Calculated properties

hexagonal WC in P-6m2 by DFT-PBE (remark: without LO-TO splitting) → top optical phonon 601 cm⁻¹
Al2 In1 N3 in P3m1, no. 156 by DFT-PBEsol (remark: without LO-TO splitting) → top optical phonon 779 cm⁻¹
rock-salt tantalum(IV) carbide, at 2.5 GPa by DFT-PBEsol (remark: without LO-TO splitting) → top optical phonon 573 cm⁻¹
Al5 Cu1 Ru1 W1 in P4/mmm, no. 123 by DFT-PBEsol (remark: without LO-TO splitting) → top optical phonon 389 cm⁻¹
AlB2-type lutetium diboride in P6/mmm, no. 191 by DFT-r2SCAN (remark: without LO-TO splitting) → top optical phonon 692 cm⁻¹
fluorite cerium(IV) oxide, at 2 GPa by DFT-PBEsol (remark: without LO-TO splitting) → top optical phonon 442 cm⁻¹ [experiment: CeO2 (cubic fluorite, Fm-3m) at ambient pressure: highest zone-centre phonon 464 cm⁻¹ (ceramic, 300 K, Raman scattering)]
Li2AuIn in F-43m by PET-OMAD-S (machine-learned potential) (remark: without LO-TO splitting) → top optical phonon 356 cm⁻¹
LiAgGe in P63/mmc by DFT-r2SCAN (remark: without LO-TO splitting) → top optical phonon 346 cm⁻¹
CsCl-type MgY, +1.6% [110] uniaxial strain by DFT-r2SCAN (remark: without LO-TO splitting) → top optical phonon 231 cm⁻¹
AlMo3 in P4/mmm by DFT-PBE (remark: without LO-TO splitting) → top optical phonon 339 cm⁻¹
delta-titanium(III) nitride, -1.2% [110] uniaxial strain by DFT-PBE (remark: without LO-TO splitting) → top optical phonon 522 cm⁻¹
Cd1 S2 Te1 Zn2 in P3m1, no. 156 by DFT-PBEsol (remark: without LO-TO splitting) → top optical phonon 319 cm⁻¹